HSE06 gives Ir2PbS6 (space group P-31m) a mean atomic volume of 20.1 Å³/atom. r2SCAN predicts that hexagonal uranium sesquinitride has a mean atomic volume of 13.7 Å³/atom. In experiments on U2N3 (P-3m1), the volume is 13.82 Å³/atom (diffraction). r²SCAN+D3(BJ) predicts that C2H9N4O4Sb (space group Cc) has a mean atomic volume of 9.5 Å³/atom. PET-OMat-S (machine-learned potential) gives Ca2I6LiNa (space group R3) a mean atomic volume of 38.5 Å³/atom. r2SCAN gives BaSrRhH5 (space group Imm2) a mean atomic volume of 15.0 Å³/atom. rigid-ion Morse (force field) gives CaZn2O3 (space group Immm) a mean atomic volume of 11.1 Å³/atom. r2SCAN predicts that Br6CdCrK (space group P312) ((0001) biaxial strain, ε = -1%) has a mean atomic volume of 32.6 Å³/atom. r2SCAN predicts that Mg6SSe4Te (space group C2/m) has a mean atomic volume of 20.9 Å³/atom. HISS predicts that AgSr5 (space group P4/mmm) ((100) biaxial strain, ε = +1%) has a mean atomic volume of 49.3 Å³/atom. HSE06 predicts that TaV6 (space group I4/mmm) has a mean atomic volume of 13.8 Å³/atom. r2SCAN predicts that CrFrTe2 (space group R-3m) has a mean atomic volume of 33.8 Å³/atom. PBEsol gives As4Ga6InSb3 (space group R3m) a mean atomic volume of 26.0 Å³/atom. MACE-MPA-0 (machine-learned potential) predicts that AlGeNi (space group F-43m) has a mean atomic volume of 15.1 Å³/atom. PET-OMat-S (machine-learned potential) predicts that V4Co5Bi5 (space group I-4) has a mean atomic volume of 18.5 Å³/atom. HSE06 predicts that Li2Ba2BiSb (space group Imma) (+2% biaxial strain in the (001) plane) has a mean atomic volume of 32.5 Å³/atom. PET-OMAD-S (machine-learned potential) predicts that vacancy-ordered double perovskite Rb2SeBr6 (space group Fm-3m) has a mean atomic volume of 31.9 Å³/atom. PBEsol gives AgAl5CuIr (space group P3m1) a mean atomic volume of 15.5 Å³/atom. PET-OMAD-S (machine-learned potential) gives PbTe2Zn (space group P4/mmm) a mean atomic volume of 28.6 Å³/atom. r2SCAN predicts that CuTa2O6 (space group P42/mnm) has a mean atomic volume of 11.4 Å³/atom. PBEsol predicts that Ni6SiV (space group P4/mmm) has a mean atomic volume of 10.6 Å³/atom. r²SCAN+D3(BJ) gives C10H4F3NO2S (space group P21/c) (at 6 GPa) a mean atomic volume of 8.8 Å³/atom. As measured, C10H4F3NO2S (P21/c) at ambient pressure has a volume of 11.35 Å³/atom (120 K, diffraction). PET-OMat-S (machine-learned potential) gives Rh4Ru5 (space group I4/mmm) a mean atomic volume of 13.9 Å³/atom. r2SCAN gives ScVMo4 (space group C2/m) a mean atomic volume of 16.0 Å³/atom. WC gives beta-quartz-type aluminum phosphate a mean atomic volume of 14.6 Å³/atom. When AlPO4 (P3121) is measured, the volume is 12.89 Å³/atom (diffraction).